Computed values

Zr5NbC6 (C2/m); r2SCAN; bulk modulus B 244 GPa
GeSeS (P21/c); r2SCAN; bulk modulus B 12 GPa
tetragonal Fe3B (I-4); r2SCAN; bulk modulus B 190 GPa
calcium ruthenium oxide (Ca3RuO6) (R-3); r2SCAN; bulk modulus B 115 GPa
iron cobalt germanide (FeCoGe2) (P21); r2SCAN; bulk modulus B 143 GPa
Y2GaAs (Cmcm); PBEsol; bulk modulus B 75 GPa
TiTa8 (I4/mmm); r2SCAN; bulk modulus B 187 GPa
yttrium copper sulfide (Y2CuS) (Cmcm); r2SCAN; bulk modulus B 85 GPa
CaMgSi (calcium magnesium silicide) (Pnma); r2SCAN+rVV10; bulk modulus B 54 GPa
LiPbCl3 (Pnma); r2SCAN; bulk modulus B 33 GPa
Mg2ZnSeS2 (Cmc21); r2SCAN; bulk modulus B 61 GPa
ErMg3Ni8 (R3m); r2SCAN; bulk modulus B 138 GPa
ZnBeGe2N4 (I-42m); r2SCAN; bulk modulus B 202 GPa
AgBiTe2 (silver bismuth telluride) (R-3m); r2SCAN+rVV10; bulk modulus B 56 GPa
lanthanum iridium phosphide (La5Ir19P12) (P-62m); r2SCAN; bulk modulus B 217 GPa
indium vanadium selenide (In2VSe4) (P-3m1); r2SCAN+rVV10; bulk modulus B 36 GPa
CuCrO2 (cuprous chromite) (P63/mmc); r2SCAN; bulk modulus B 173 GPa [experiment: CuCrO2 (3-layer polytype, R-3m): bulk modulus 156 GPa (powder, synchrotron XRD in diamond anvil cell)]
cobalt copper germanide (Co2CuGe2) (Pmma); r2SCAN; bulk modulus B 175 GPa
Hg-1212 (Hg1212); r2SCAN; bulk modulus B 88 GPa [experiment: Ba2CaCu2HgO6 (Hg-1212, P4/mmm): bulk modulus 84 GPa (optimally doped)]
Tl2SnS3 (Cmcm); r2SCAN; bulk modulus B 24 GPa
Er2FeCo2 (Immm); r2SCAN; bulk modulus B 100 GPa
calcite-type VBO3 (R-3c); r2SCAN+U; bulk modulus B 204 GPa
titanium iron arsenide (TiFeAs) (P-62m); r2SCAN; bulk modulus B 154 GPa
Ca4As2S (I-42d); r2SCAN; bulk modulus B 47 GPa